- tetragonal La₃FeAl₂O₉ (lanthanum iron aluminum oxide) (P4/mmm), at 8 gigapascals: PBEsol cell volume per atom 10.5 A^3/atom
- cubic antiperovskite Ca₃PbO, [110] axis strained uniaxially by -1%: r2SCAN cell volume per atom 22.6 A^3/atom; vs experiment: unstrained Ca3PbO (Pm-3m): volume 22.77 Å³/atom (diffraction)
- orthorhombic AlB₆N₆P (Fmm2): GFN1-xTB (tight binding) cell volume per atom 11.5 A^3/atom
- orthorhombic Ga₂AlP₃ (gallium aluminum phosphide) (Cmc2₁), under biaxial strain of +0.8% in the (100) plane: GFN1-xTB (tight binding) cell volume per atom 22.4 A^3/atom
- rhombohedral BAl₅N₆ (R3): PBE cell volume per atom 9.8 A^3/atom
- monoclinic LiPd₂FeO₄ (lithium palladium iron oxide) (C2/m): PBE cell volume per atom 10.7 A^3/atom
- trigonal Si₅Ge₇ (P3): PBE cell volume per atom 22.2 A^3/atom
- wurtzite gallium monoarsenide, under biaxial strain of -2.4% in the (0001) plane: GFN1-xTB (tight binding) cell volume per atom 23.2 A^3/atom; vs experiment: unstrained GaAs (F-43m): volume 22.59 Å³/atom (diffraction)
- orthorhombic HfZrN (hafnium zirconium nitride) (Cmmm): MACE-MPA-0 (machine-learned potential) cell volume per atom 15.9 A^3/atom
- monoclinic ordered Hf₀.₅Ti₀.₅VSi₂ (Pm): PBEsol cell volume per atom 14.3 A^3/atom
- orthorhombic Co₂NiSi₆ (cobalt nickel silicide) (Immm): MACE-MPA-0 (machine-learned potential) cell volume per atom 13.1 A^3/atom
- trigonal CdTaSb₂ (cadmium tantalum antimonide) (P3m1): PBE cell volume per atom 31.1 A^3/atom